Simulation summary

| Crystal | Symmetry | System | Functional | Remark | Result | measured |
|---|---|---|---|---|---|---|
| Sc2CoSiN4 | P-6m2 | - | SevenNet-l3i5 (machine-learned potential) | - | heat of formation -0.82 eV/atom | - |
| In3 Pd2 | No. 164 | - | PET-OMat-S (machine-learned potential) | - | heat of formation -0.47 eV/atom | formation enthalpy -0.5726 eV/atom (powder, 320 K, liquid-tin solution calorimetry) |
| Mo1 Re1 S4 | No. 187 | - | rev-vdW-DF2 | - | heat of formation -0.71 eV/atom | - |
| Ag1 Cr1 Hf1 S4 | No. 10 | +1.6% [100] uniaxial strain, lateral dimensions fixed | PBEsol | doubtful: the gap is so narrow that the bands may be crossed or inverted | theoretical bandgap 0.02 eV | - |
| CdVO3 | Cmcm | started as Cmc21 | r2SCAN | - | mean atomic volume 16.3 Å³/atom | CdVO3 (Pnma): volume 13.39 Å³/atom (diffraction) |
| ZnS | P6222 | - | LDA | - | mean atomic volume 16.9 Å³/atom | ZnS (8-layer polytype, P63mc): volume 19.71 Å³/atom (diffraction) |
| TaNbC2 | P-6m2 | - | optB88-vdW | - | near-Fermi-level density of states (DOS, window half-width ≈ 0.2 eV) 0.444 states/eV per atom; Fermi velocity averaged over the Fermi surface 5.934 10⁵ m/s | - |
| C1 Si1 Ta1 Ti1 | No. 160 | - | r2SCAN | - | unit-cell edge length a 3.070 Å; cell length c 19.89 Å; density 8.250 g/cc; avg. NN distance r_NN 2.286 Å | - |
| Ge3 Ta5 | No. 140 | ε_biax = +2.4% in the (001) plane | PBEsol | - | lattice strain Δd/d_0 of the (001) planes -1.960 % | - |
| novgorodovaite (CaCH₂O₃Cl) | - | ε_biax = -1% in the (001) plane | r2SCAN | - | longest C bond length in the first coordination shell 1.259 Å; lattice strain Δd/d_0 of the (001) planes 0.840 % | - |
| C3 Ge1 Si4 | No. 6 | ε_biax = -1% in the (001) plane | PBEsol | - | unit-cell edge length a 5.354 Å; lattice constant b 3.155 Å; cell length c 5.834 Å; density 3.725 g/cc; avg. NN distance r_NN 1.942 Å; shortest bond length from Si to its first coordination sphere 1.849 Å | - |
| InGaN2 | P3m1 | +2.4% shear strain between [0001] and [1-100] | PBEsol | - | strain energy 1.448 meV atom⁻¹; stress in shear 1.446 GPa | - |
| cesium peroxide | No. 71 | using the RbO cell parameters | r2SCAN | - | hole effective mass m_h* harmonically averaged over directions 1.238 m0 | - |
| thortveitite-type Cd2As2O7 | C2/m | - | PBEsol | - | theoretical bandgap 1.62 eV | - |
| Ga1 In3 P2 Sb2 | No. 35 | - | PET-OMAD-S (machine-learned potential) | without LO-TO splitting | top zone-centre optical mode 294 cm⁻¹ | - |
| GST124 | - | 2D form, under an in-plane biaxial strain of +0.75% | PBEsol | doubtful | conduction band minimum below the vacuum level 4.85 eV | - |
| MnNiSSe | Pmc21 | - | LDA | - | mean atomic volume 16.5 Å³/atom | - |
| ordered Mg₀.₅Zn₀.₅O | No. 187 | uniaxial strain ε = +1.6% along [0001] | PW91 | - | theoretical bandgap 1.36 eV | Mg0.5Zn0.5O (alloy): band gap 4.5 eV (film) |
| Ga3Al3N2P4 | Cm | -0.8% biaxial strain in the (010) plane | LDA | - | strain energy 1.463 meV atom⁻¹; average of the two in-plane principal stresses (tension taken as positive) -1.711 GPa | - |
| Ge1 Si5 | No. 51 | at 3 gigapascals | HSEsol | - | theoretical minimum direct band gap 1.215 eV | - |
| Ge3 La5 | No. 193 | - | PBE | doubtful: it includes the strain energy of another functional's geometry | heat of formation -0.67 eV/atom | - |
| wurtzite cadmium telluride | No. 186 | - | PBEsol | - | mean atomic volume 34.2 Å³/atom | CdTe (F-43m): volume 34.01 Å³/atom (diffraction) |
| 2H-indium arsenide | - | ε_biax = -3% in the (0001) plane | LDA | - | mean atomic volume 26.1 Å³/atom | unstrained InAs (F-43m): volume 27.79 Å³/atom (diffraction) |
| Cd1 P4 Pb3 Ta1 | No. 215 | at 8 gigapascals | r2SCAN | - | mean atomic volume 25.3 Å³/atom | - |